{"formula": "ordered Cd0.25Hg0.25Zn0.5S", "sg": "P3m1, #156", "case": "-3% isotropic strain within the (0001) plane", "xc": "r²SCAN", "harmonic mean of the directional hole effective masses [mₑ]": 0.370}
{"formula": "KLaSn2O6", "sg": "Amm2", "case": "at 4 GPa", "xc": "GGA-PBE", "remark": "doubtful", "calculated minimum direct energy gap [eV]": 1.986}
{"formula": "GeSc2Se2Te2", "sg": "Imm2, #44", "case": "uniaxial strain ε = -1% along [010]", "xc": "GGA-PBEsol", "cell volume per atom [A^3/atom]": 25.1}
{"formula": "CuGaS2", "sg": "P3m1, #156", "xc": "SevenNet-l3i5 (machine-learned potential)", "single-crystal elastic constant C44 [GPa]": 20.58, "Poisson's ratio from the Hill-averaged bulk and shear moduli": 0.335, "vL (polycrystal) [km/s]": 4.925, "transverse wave speed cT in a polycrystalline solid [km/s]": 2.452, "ΘD (elastic) [K]": 305.5, "lab value": "CuGaS2 (I-42d): Debye temperature = 356 K (single crystal)"}
{"formula": "ordered W0.5Mo0.5O3", "case": "2D form, under an in-plane biaxial strain of -2%", "xc": "GGA-PBE", "E_strain [meV/atom]": 12.94, "mean normal membrane stress (tension positive) [N/m]": -5.530}
{"formula": "In3AlP4", "sg": "I212121", "xc": "HSE03", "calculated Eg [eV]": 1.88, "lab value": "In3AlP4 (alloy, P63mc): band gap = 2.05 eV (nanostructure, 300 K, cathodoluminescence)"}
{"formula": "Cd2HgZn3S6", "sg": "P3m1, #156", "xc": "MACE-MPA-0+D3(BJ) (machine-learned potential)", "lowest zone-center optical phonon frequency (negative if imaginary) [1/cm]": 22.16}
{"formula": "PbSnSTe", "sg": "Pmm2", "xc": "GGA-PBE", "remark": "without LO-TO splitting", "highest phonon wavenumber at q = 0 (without LO–TO splitting) [1/cm]": 176}
{"formula": "PtCuSn2", "sg": "P-3m1, #164", "xc": "WC", "cell volume per atom [A^3/atom]": 19.6}
{"formula": "Sc3C2Br", "sg": "P-3m1, #164", "xc": "SevenNet-0 (machine-learned potential)", "cell volume per atom [A^3/atom]": 15.7}
{"formula": "Ni2AuSn", "sg": "F-43m, #216", "xc": "revPBE", "cell volume per atom [A^3/atom]": 15.6}
{"formula": "KLaZrTiO6", "sg": "F-43m", "xc": "GGA-PBEsol", "CBM effective mass [mₑ]": 0.58}